Computed values

## intermetallic Pt4MgPb (P-6m2), P = 10 GPa
EAM (force field) results
mean atomic volume: 17.1 Å³ per atom

## Na2NiO2 (sodium nickel oxide) (Cmc21)
PBE results
mean atomic volume: 12.2 Å³ per atom
experimental value: volume 11.84 Å³/atom (diffraction)

## CuInSTe (I212121)
PBE results
mean atomic volume: 26.3 Å³ per atom

## Mn5O8 (C2/m), +2% biaxial strain in the (001) plane
PBEsol results
remark: doubtful: this method may have relaxed the cell to another structure than the given one
mean atomic volume: 10.2 Å³ per atom
experimental value: unstrained Mn5O8 (C2/m): volume 10.42 Å³/atom (diffraction)

## Dion–Jacobson rubidium lanthanum tantalate, (110) plane strained biaxially by +1%
r²SCAN results
mean atomic volume: 15.6 Å³ per atom

## β-trisilicon tetranitride, (0001) plane strained biaxially by +0.75%
GFN1-xTB (tight binding) results
mean atomic volume: 11.4 Å³ per atom
experimental value: unstrained Si3N4 (P63/m): volume 10.39 Å³/atom (200 K, diffraction)

## CsCl-type ruthenium monoaluminide
AM05 results
mean atomic volume: 13.2 Å³ per atom
experimental value: volume 13.39 Å³/atom (diffraction)

## Sn3PbTe4 (tin lead telluride) (Pm-3m)
PBE results
mean atomic volume: 33.6 Å³ per atom

## Ga2TeSe (P-3m1), [0001] axis strained uniaxially by -3.6%
optB88-vdW results
mean atomic volume: 27.7 Å³ per atom

## PbSnO2Se (I4mm)
MACE-MPA-0 (machine-learned potential) results
mean atomic volume: 18.0 Å³ per atom

## Ga3InAl2N3Sb3 (P31m)
PBEsol results
mean atomic volume: 19.6 Å³ per atom

## ZrTa3Si2 (zirconium tantalum silicide) (Pmc21), (001) plane strained biaxially by +3%
PET-MAD-S 1.6 (machine-learned potential) results
mean atomic volume: 17.4 Å³ per atom